Computed values

tetragonal Ag2CdSiTe4 (space group No. 121) by HSE06 -> calculated smallest direct gap 1.073 eV
elpasolite Cs2KScCl6 (space group Fm-3m) by r²SCAN0 -> calculated smallest direct gap 6.820 eV
trigonal Ga8TeSe7 (space group No. 156), +1.5% uniaxial strain along [11-20], other dimensions held by rVV10 (remark: doubtful: the gap is so narrow that the bands may be crossed or inverted) -> calculated smallest direct gap 0.064 eV
trigonal In2PAs (space group No. 156) by HISS+SOC -> calculated smallest direct gap 1.039 eV
rhombohedral Y6WO12 (space group No. 148), +1.2% uniaxial strain along [0001] by rMGGAC -> calculated smallest direct gap 3.876 eV
orthorhombic ZnCdI4 (space group No. 17), on the lattice of ZnCdAt4 by HSE06 -> calculated smallest direct gap 3.710 eV
orthorhombic Li5NBr2 (space group No. 71), +3.38% shear strain between [010] and [100] by TASK -> calculated smallest direct gap 4.203 eV
cristobalite-type boron arsenate, +2.4% biaxial strain in the (110) plane by HSE06 -> calculated smallest direct gap 7.071 eV, energy relative to the unstrained cell 5.048 meV/atom, mean in-plane stress, positive in tension 3.221 GPa
trigonal MgZn3Te4 (space group No. 156) by GLLB-SC -> calculated smallest direct gap 2.107 eV; vs lab value: MgZn3Te4 (alloy, F-43m): band gap = 2.4 eV (UV-vis-NIR transmittance)
tetragonal Cs2CaI4 (space group No. 139), +1.6% biaxial strain in the (001) plane by LDA -> calculated smallest direct gap 3.584 eV
triclinic NiO2F2 (space group No. 2), -1.2% uniaxial strain along [010] by HISS -> calculated smallest direct gap 2.705 eV
BaCaSe2 (space group P63/mmc) by LDA -> calculated smallest direct gap 2.209 eV
monoclinic Cs2TeSOF4 (space group No. 8) by DD-RSH-CAM+SOC -> calculated smallest direct gap 5.796 eV
trigonal GeSi2 (space group No. 164) by r²SCANh -> calculated smallest direct gap 2.001 eV
chalcopyrite CuAlS2 (space group I-42d), +3% biaxial strain in the (110) plane by HSE06 -> calculated smallest direct gap 2.931 eV, energy relative to the unstrained cell 15.43 meV/atom, mean in-plane stress, positive in tension 4.308 GPa; vs lab value: unstrained CuAlS2 (I-42d): band gap = 3.5 eV (optical absorption and thermoreflectance)
tetragonal strontium metatantalate (space group No. 123) by HSE06 -> calculated smallest direct gap 4.170 eV; vs lab value: SrTa2O6 (orthorhombic, Pnma): band gap = 4.4 eV
B2PAs (space group P-4m2), +1.5% shear strain between [100] and [001] by LDA -> calculated smallest direct gap 1.315 eV
tetragonal KP3 (space group No. 140), on the lattice of RbP3 by HSE06 -> calculated smallest direct gap 2.005 eV
trigonal MgCdSTe (space group No. 156), +0.5% uniaxial strain along [0001] by WC -> calculated smallest direct gap 0.531 eV
KB3S5 (space group P1) by PBEsol -> calculated smallest direct gap 2.473 eV
monoclinic SnSi2 (space group No. 12), on the lattice of GeSi2 by HSE06 -> calculated smallest direct gap 0.865 eV
orthorhombic zirconium germanate (space group No. 65) by HSE06 -> calculated smallest direct gap 3.131 eV
monoclinic SrYScTe4 (space group No. 10), +2.4% biaxial strain in the (001) plane by QSGW -> calculated smallest direct gap 1.821 eV
chalcostibite CuSbS2 (space group Pnma), +1.2% uniaxial strain along [100] by r²SCAN -> calculated smallest direct gap 0.986 eV; vs lab value: unstrained CuSbS2 (Pnma): smallest direct gap = 1.45 eV (powder, diffuse reflectance)